Formula & Space group & Case & Method & Remark & Result & experiment \\
\hline
AlMoNb & Imma, #74 & - & MS-PBEl & - & DOS near E$_F$ (about ±0.2 eV) 0.695 states/eV per atom & - \\
AlIn$_3$P$_4$ & I$\bar{4}$2m, #121 & (100)-plane biaxial strain: -2.4% & HISS+SOC & - & theoretical band-gap energy 2.43 eV & AlIn3P4 (alloy, P63mc): band gap = 2.05 eV (nanostructure, 300 K, cathodoluminescence) \\
LiK$_3$Rb$_2$O$_2$Te & Pmm2, #25 & - & DFT (PBEsol) & - & shear modulus (VRH average) 8.10 GPa; modulus of elasticity (Hill average) 21.59 GPa; ν$_{VRH}$ 0.333; longitudinal sound speed in the polycrystalline material 3.384 km/s; S-wave velocity of the polycrystalline material 1.693 km/s & - \\
MgSrK$_2$P$_2$ & P$\bar{4}$m2, #115 & - & mBJ & - & m$_e$* 0.30 m_e & - \\
As$_4$SeS$_3$Cl$_4$ & Cm, #8 & - & rVV10 & doubtful: the cell and its end members may not have kept one structure & ΔH$_{mix}$ relative to AsSCl (P21/m) and AsSeCl (P21/m) 0.233 meV per atom & - \\
BaSbO3 & R-3 & -2.25% biaxial strain in the (11-20) plane, other dimensions held & r2SCAN meta-GGA & without LO-TO splitting & top zone-centre optical mode 639 cm-1 & unstrained BaSbO3 (breathing-distorted cubic perovskite, Fm-3m): highest zone-centre phonon = 672 cm⁻¹ (powder, Raman scattering) \\
Ag$_3$Cu$_3$Pt$_2$ & Fmmm, #69 & - & r2SCAN meta-GGA & - & volume per atom 14.6 Å3/atom & - \\
Zr$_2$N & I4$_1$/amd, #141 & - & r2SCAN meta-GGA & - & volume per atom 16.4 Å3/atom & - \\
BaGa2PbO6 & R-3 & - & HISS & without LO-TO splitting & top zone-centre optical mode 603 cm-1 & - \\
Bi$_4$Se$_4$Br$_3$Cl & Cm, #8 & - & rVV10 & - & lowest zone-center optical phonon frequency (negative if imaginary) 20.89 cm-1 & - \\
NiAgC4N4 & Cmcm & - & PBEsol+SOC & - & magnetization M 0.10 μB per atom & - \\
Ga$_2$In$_3$P$_4$As & Imm2, #44 & - & r²SCAN-L & - & hole conductivity effective mass (directional harmonic mean) 0.163 m_e & - \\